First-principles data

tetragonal Co5Au2Al6 (I4/mmm, #139) by DFT (r2SCAN) => mass per unit volume 8.64 g/cm3, energy relative to competing phases 22 meV atom⁻¹, cohesive energy 4.47 eV per atom, total DOS at the Fermi energy 0.27 per eV per atom
orthorhombic Ba6SrAgSn8O24 (Amm2, #38) by r²SCANh => cell volume per atom 13.9 Å³/atom
orthorhombic W5ReSi12 (Cmmm, #65) by DFT (r2SCAN) => formation enthalpy -0.30 eV per atom
TaPd3 (Pmmn) by DFT (r2SCAN) => bulk elastic modulus 226 GPa
tetragonal Ti2Ru2Au2Al (I4/mmm, #139) by DFT (r2SCAN) => bulk elastic modulus 200 GPa
YHfPt6 (R-3m), (01-12) surface by DFT (r2SCAN) => vacuum work function 4.77 eV
orthorhombic LiBaYS3 (Cmcm, #63) by DFT (r2SCAN) => shear modulus μ 29 GPa, Young's modulus E 74 GPa
monoclinic Pa2GeO6 (100) surface (Cc, #9) by r²SCAN+rVV10 => surface energy per unit area 0.29 J/m²
cubic Ni20Zn2GaB6 (Fm-3m, #225) by DFT (r2SCAN) => net magnetization 0.00 μB per atom
rhombohedral Rb2SrTaO3F3 (R3m, #160) by DFT (r2SCAN) => cell volume per atom 17.3 Å³/atom
Sr3Cd3Si4O14 (P1) by DFT (r2SCAN) => shear modulus μ 26 GPa, Young's modulus E 70 GPa
monoclinic Ag8Ru8O27 (001) surface (Pm, #6) by DFT (r2SCAN) (remark: perhaps lowered by a distortion) => surface energy per unit area 0.79 J/m²
ZnTi5Nb6O26 (P2/m) by DFT (r2SCAN) => net magnetization 0.00 μB per atom
delafossite AgAlO2 (R-3m, #166), nitrogen substitutional on oxygen (N_O) by the study of a defect (r²SCAN, against HSE06's band edges) => E_form (mid-gap Fermi level, growth conditions favoring the defect) 5.00 eV
monoclinic Cu6Au3Si (C2/m, #12) by DFT (r2SCAN) => net magnetization 0.00 μB per atom
tetragonal Sr7PdSn8O24 (P4mm, #99) by r²SCANh => cell volume per atom 13.3 Å³/atom
tetragonal CaCdBe2F8 (I-4, #82) by DFT (r2SCAN) => theoretical VBM–CBM gap 6.48 eV
tetragonal Cd2PI (I-42d, #122) by the study of doping limits (r²SCAN, against HSE06's band edges) => p-type Fermi level limit above Ev 0.73 eV, upper limit of the Fermi level under n-type doping, measured down from the CBM 0.02 eV, min(n-type doping limit below CBM, p-type doping limit above VBM) 0.02 eV
Zn9SnS10 (C2) by DFT (r2SCAN) => mass per unit volume 4.21 g/cm3, energy relative to competing phases 33 meV atom⁻¹, cohesive energy 3.20 eV per atom
tetragonal Mg4FeO5 (I4/m, #87) by r²SCAN+U => mass per unit volume 4.07 g/cm3, energy relative to competing phases 8 meV atom⁻¹
Ca5Y4Ge10 (Pm), (001) surface, another cut by DFT (r2SCAN) => surface energy per unit area 0.53 J/m²
trigonal Li24BeZn7P4 (20-21) surface (P3m1, #156) by DFT (r2SCAN) => surface energy per unit area 0.72 J/m²
monoclinic ordered MoTe1.5Se0.5 (P21/m, #11) by r²SCAN+rVV10 => bulk elastic modulus 41 GPa
hexagonal ScSe (P63/mmc, #194) by DFT (r2SCAN) => shear modulus μ 53 GPa, Young's modulus E 131 GPa
orthorhombic Ti2O3F2 (Cmmm, #65) by r²SCAN+U+rVV10 => net magnetization 0.00 μB per atom
tetragonal SrBePF (P4/nmm, #129) by hybrid DFT (HSE06) => net magnetization 0.00 μB per atom
Ag2MoO4 (Pnnm) by r²SCAN+rVV10 => cell volume per atom 13.0 Å³/atom [measured: Ag2MoO4 (Fd-3m): volume 14.45 Å³/atom (298 K, diffraction)]
triclinic PbMn13SeS13 (P1, #1) by hybrid DFT (HSE06) => theoretical VBM–CBM gap 2.66 eV
CuZn2InSe4 (I-42m) by DFT (r2SCAN) => mass per unit volume 5.49 g/cm3, energy relative to competing phases 5 meV atom⁻¹, cohesive energy 3.12 eV per atom
orthorhombic Rb2HfO3 (Cmcm, #63) by hybrid DFT (HSE06) => theoretical min. direct gap 5.08 eV, theoretical Eg^SOC 5.04 eV
tetragonal UNi2P2 (I4/mmm, #139) by DFT (r2SCAN) => mass per unit volume 9.66 g/cm3, energy relative to competing phases 60 meV atom⁻¹, cohesive energy 5.20 eV per atom, total DOS at the Fermi energy 0.48 per eV per atom
tetragonal Ca2Mg2RuO2 (I4/mmm, #139) by r²SCAN+rVV10 => bulk elastic modulus 103 GPa